Calculated properties

PBE gives FeBr3 (R-3) (remark: not the ground state) a max. atomic spin moment ms of 3.662 μB. Experimentally, FeBr3 (R-3) has an ordered moment of 4.9 μB (single crystal, for Fe, 4.8 K, single-crystal neutron diffraction).
PBE+D3(BJ) predicts that ordered AlTe0.5Se0.375S0.125 (P3m1) (ε_biax = -2.4% in the (0001) plane) (remark: doubtful) has an effective mass of electrons of 0.58 m0.
LAK gives ordered TlInI0.5Cl0.5Br (P4mm) (remark: doubtful) an effective mass of electrons of 0.23 m0.
LDA gives TiMoN2 (P63/mmc) an average volume per atom of 9.4 Å3/atom.